titanium mononitride, (110) film, about 8 Å thick, with Zr for the outermost Ti by PBE → average DOS within approximately ±0.2 eV of the Fermi level 0.558 states/eV per atom
B2NAs [C2/m], (010) surface, 5.3 Å film by r2SCAN → valence band maximum below the vacuum level 5.36 eV
trigonal TaNbC [P3m1], (11-20)-oriented surface, 9.3 Å film by PBE (remark: doubtful: it includes the strain energy of another functional's geometry) → E_surf 3.29 J m⁻²
monoclinic La2Ti2SiO9 [C2/m], neutral interstitial Si (Si_i), 28-atom cell, from the pure elements by MS2 (remark: doubtful: it includes the strain energy of another functional's geometry) → ΔEf 3.63 eV
MgCNi3 [Pm-3m], P substituting for C, 1 in 8 by PBEsol → cell length a 3.819 angstrom, average bond length at the dopant site (6 nearest neighbors) 2.109 angstrom, volume change per atom 3.538 %
TiSnO4 [Cmmm] by PBEsol → average volume per atom 11.3 A^3/atom
rutile (titania), neutral H in an interstitial position (H_i), 24-atom cell by LDA → maximum atomic displacement in the host lattice 0.275 angstrom
wurtzite AlAs [P63mc], neutral As vacancy, 72-atom cell, Al-rich by PBE+D3 (remark: doubtful: it includes the strain energy of another functional's geometry) → ΔEf 2.96 eV
trigonal ordered CdSe0.5Te0.5 [P3m1], (11-20)-oriented surface, 4.4 Å film by r2SCAN → avg. NN distance rNN 2.633 angstrom, distance between the top and bottom atomic planes of the slab 2.998 angstrom, min. internuclear distance 2.584 angstrom
tetragonal Fe3Co2Al [P4/mmm] by EAM (force field) → second-order elastic constant C44 97.39 GPa, Poisson's ratio (Voigt–Reuss–Hill average) 0.318, speed of sound (longitudinal, polycrystalline) 5.039 km/s, transverse acoustic velocity vT in polycrystalline form 2.605 km/s, θD from the mean sound velocity 378.3 K
Ta2NbCN2 [P1], neutral Ta vacancy (3-fold site), 36-atom cell, from the pure elements by PBEsol (remark: doubtful: it includes the strain energy of another functional's geometry) → ΔEf 5.68 eV
tetragonal zirconium oxide by PBEsol → average volume per atom 11.0 A^3/atom [lab value: volume = 11.16 Å³/atom (diffraction)]
thenardite (anhydrous sodium sulfate) [Fddd], (001)-oriented surface, 6.2 Å film by PBE → valence band maximum below the vacuum level 6.99 eV
tetragonal CaCoNiAs2 [I-4m2] by PET-OMat-S (machine-learned potential) (remark: without LO-TO splitting) → highest optical phonon frequency at Γ 246 1/cm
monoclinic HfNbNO3 [P2_1], (100)-oriented surface, 9.9 Å film by PBE0@PBE → valence band maximum below the vacuum level 8.25 eV
triclinic ordered Ga0.6Al0.4As [P1], neutral As-site vacancy (V_As) (site 3 of 5), 30-atom cell by HSE06 → calculated HOMO-LUMO gap 0.000 eV
TiNbMo2 [Imm2], (010) surface, 4.4 Å film by LDA → average DOS within approximately ±0.2 eV of the Fermi level 1.288 states/eV per atom
Ag2Al5 [R-3m], (11-20) surface, 7.2 Å film by PBEsol → E_surf 1.11 J m⁻²
rock-salt lanthanum monoselenide [Fm-3m], (110)-oriented surface, 4.3 Å film by r²SCAN+D3(BJ) → work function Φ 2.46 eV
orthorhombic HfTa2Ge6 [C222] by r²SCAN+rVV10 → calculated band gap Eg 0.00 eV
indium(III) phosphide, (110) film, about 8 Å thick, with Ga for the outermost In by PBE → work function Φ 5.18 eV
monoclinic BaSrCa4F12 [C2/m] by LDA (remark: doubtful) → harmonic mean of the directional hole effective masses 2.422 m_0
ZrVMnOs [F-43m], (110) surface, 6.6 Å film by SevenNet-0 (machine-learned potential) → E_surf 1.98 J m⁻²
monoclinic CdHgGa2Al2Te8 [C2] by LDA (remark: doubtful) → average electron effective mass 0.13 m_0
Ti3Pb, (0001) film, about 10 Å thick, with In for the outermost Pb by PBEsol → work function Φ 4.39 eV
orthorhombic Al3GaAs2N2 [Fmm2] by PET-OMat-S (machine-learned potential) → E_f -0.49 eV/atom
tetragonal Ti2Ru2IrRhAl2 [I4mm] by r²SCAN+rVV10 (remark: doubtful: it includes the strain energy of another functional's geometry) → E_f -1.00 eV/atom
3R-tungsten disulphide [R3m], sheet, 1 layer by PBE+D3(BJ) → conduction band minimum below the vacuum level 3.76 eV
tetragonal Ta3Al5 [P4/mmm] by LDA → average DOS within approximately ±0.4 eV of the Fermi level 0.458 states/eV per atom
monoclinic CrFe4 [C2/m], (100)-oriented surface, 11.4 Å film by PET-OMat-S (machine-learned potential) → E_surf 2.76 J m⁻²
monoclinic MoReS4 [Cc], sheet, 2 layers by r²SCAN+D3(BJ) → avg. NN distance rNN 2.376 angstrom, thickness t measured between outermost atomic centres 9.386 angstrom, average spacing between neighboring layers 6.161 angstrom
Pb5S4Se [R-3m], (11-20) surface, 8.4 Å film by LDA → conduction band minimum below the vacuum level 3.57 eV